Simulation summary

According to DFT-PBEsol, CaCuHfO4 [I4mm] has a volume of 11.4 Å³/atom.
According to DFT-PBEsol, As$_{2}$Ga$_{5}$Sb$_{3}$ [R3m] (+2% equibiaxial strain in (0001), other strain components zero) has a ⟨d$_{NN}$⟩ of 2.567 Å, a shortest Sb–neighbor distance in the first coordination shell of 2.639 Å and a largest Sb–ligand distance in the first coordination shell of 2.675 Å.
According to DFT-PBEsol, CN$_{3}$Ti$_{4}$ [Pm$\bar{3}$m] has a density of states N(E) averaged over approximately E$_{F}$ ± 0.2 eV of 0.361 states/eV per atom.
At the PBE+U level, SrVF7 [P21/m] shows a maximum local spin moment of 0.000 μB.
When Bi2CoHf6 (P-62m) is measured, a = 7.778, c = 3.626 Å (polycrystal, powder XRD). At the DFT-PBE level, Bi$_{2}$CoHf$_{6}$ [P$\bar{6}$2m] shows an a-axis length of 7.864 Å, a unit-cell edge length c of 3.630 Å, a crystal density of 13.22 g cm⁻³, a ⟨d$_{NN}$⟩ of 2.839 Å, a shortest Hf–neighbor distance in the first coordination shell of 2.589 Å and a largest Hf–ligand distance in the first coordination shell of 3.630 Å.
According to SevenNet-l3i5 (machine-learned potential), Si$_{9}$Sn$_{7}$ [R3m] (-4.5% equibiaxial strain in (0001), other strain components zero) has a ΔE vs. the undeformed cell of 47.54 meV atom⁻¹ and an average in-plane stress (σ$_{xx}$ + σ$_{yy}$)/2 (tensile > 0) of -7.005 GPa.
At the DFT-r2SCAN level, Co$_{6}$MoTi [P$\bar{6}$m2] (-1.2% isotropic strain within the (0001) plane) shows a calculated E$_{gap}$ of 0.00 eV.
According to DFT-PBE, FeO [Fm$\bar{3}$m] (initialized in the I4/mmm phase) has a magnetic moment of 2.00 μ_B/atom.
According to DFT-r2SCAN, FeO$_{3}$V [R3c] (-3% isotropic strain within the (0001) plane) (remark: doubtful) has a ΔE vs. the undeformed cell of 20.80 meV atom⁻¹.
At the DFT-r2SCAN level, H$_{4}$Li$_{2}$Pd [I4/mmm] shows a heat of formation of -0.36 eV/atom.
According to PBE+D3(BJ), HfZrS4 [P-3m1] (at 1 GPa) has a lowest zone-centre optic mode frequency (negative when imaginary) of 33.67 cm⁻¹ and an ε$_{∞}$ (isotropic average) of 10.07.
At the PW91 level, Na4BaCS [P-6m2] (on the lattice of Na4SrCS) shows a density of states N(E) averaged over approximately E$_{F}$ ± 0.2 eV of 0.436 states/eV per atom.
According to DFT-PBE, La2BiAl3O9 [P-3m1] has a calculated E$_{gap}$ of 2.87 eV.
At the DFT-PBEsol level, GeSi$_{2}$ [P3m1] (-0.8% isotropic strain within the (11$\bar{2}$0) plane) shows a calculated E$_{gap}$ of 0.33 eV.
At the MS2 level, NiAs-type NbS [P63/mmc] (+3% biaxial strain in the (0001) plane, other dimensions held) shows a density of states N(E) averaged over approximately E$_{F}$ ± 0.2 eV of 0.661 states/eV per atom, an average Fermi velocity of 5.520 10⁵ m/s, a ΔE vs. the undeformed cell of 30.38 meV atom⁻¹ and an average in-plane stress (σ$_{xx}$ + σ$_{yy}$)/2 (tensile > 0) of 10.34 GPa.
According to DFT-r2SCAN, beta-NOTa [P2$_{1}$/c] (under uniaxial strain of -3.6% in the [001] direction) has an effective mass of electrons of 0.92 m0.
At the DFT-PBE level, CoFeIr$_{2}$Ti$_{4}$ [R$\bar{3}$m] shows a density of states N(E) averaged over approximately E$_{F}$ ± 0.2 eV of 0.607 states/eV per atom, a DOS spin polarization near E$_{F}$ of 48.87 % and a maximum local spin moment of 1.367 μB.
According to DFT-PBEsol, AsIn$_{2}$P [P$\bar{4}$m2] (under uniaxial strain of -1% in the [001] direction) has a volume of 26.6 Å³/atom.
According to DFT-PBEsol, stannite-type CuGaS$_{4}$Zn$_{2}$ (remark: doubtful) has an ε$_{∞}$ (isotropic average) of 7.263 and a static refractive index n(0) averaged over directions of 2.695.
At the DFT-PBE level, Si$_{4}$Ti$_{3}$V [Pm] (remark: doubtful: it includes the strain energy of another functional's geometry) shows a heat of formation of -0.67 eV/atom.
According to SevenNet-0 (machine-learned potential), IrLi$_{2}$O$_{6}$Os [R$\bar{3}$] (-2% isotropic strain within the (0001) plane) has a volume of 10.0 Å³/atom.
In experiments on unstrained Si (4-layer polytype, P63/mmc), the highest zone-centre phonon is 516 cm⁻¹ (powder, Raman at room temperature). At the DFT (LDA) level, hexagonal diamond Si [P63/mmc] (+1.2% biaxial strain in the (0001) plane) (remark: without LO-TO splitting) shows a highest optical phonon frequency at Γ of 501 cm⁻¹.
At the DFT-r2SCAN level, Cu$_{2}$GaO$_{4}$Sc [P$\bar{3}$m1] shows a calculated E$_{gap}$ of 1.40 eV.
At the DFT-PBEsol level, GeSi [R$\bar{3}$m] (+1.5% equibiaxial strain in (0001), other strain components zero) (remark: doubtful: the gap is so narrow that the bands may be inverted) shows an orientationally averaged effective hole mass (harmonic average) of 0.090 m0.
According to PBE0+D3(BJ), alpha-MgH2 [P42/mnm] has a calculated min. direct gap of 6.521 eV.
At the DFT-PBEsol level, HgTe$_{2}$Zn [R3m] (-1% isotropic strain within the (11$\bar{2}$0) plane) shows a volume of 30.9 Å³/atom.
According to DFT-PBEsol, CoFe$_{14}$Ni [Cmmm] (-1% isotropic strain within the (001) plane) has a volume of 10.8 Å³/atom.
At the DFT-PBEsol level, CuNiSn$_{2}$ [Pmma] shows a heat of formation of -0.20 eV/atom.
According to GW (G₀W₀@PBE), Al4PAs3 [P-43m] has a calculated min. direct gap of 1.891 eV.
At the DFT-r2SCAN level, GeN$_{2}$Zr [P4/mmm] shows a volume of 12.1 Å³/atom.
At the DFT-PBE level, Ga$_{2}$MgP$_{2}$ [P6$_{3}$/mmc] shows a crystal density of 3.806 g cm⁻³, a ⟨d$_{NN}$⟩ of 2.492 Å, an a-axis length of 3.768 Å, a unit-cell edge length c of 16.02 Å and an average Mg-site bond length (6 nearest neighbors) of 2.750 Å.
At the PET-OMat-S (machine-learned potential) level, ClCoNiP [P3m1] shows a bulk elastic modulus of 63 GPa.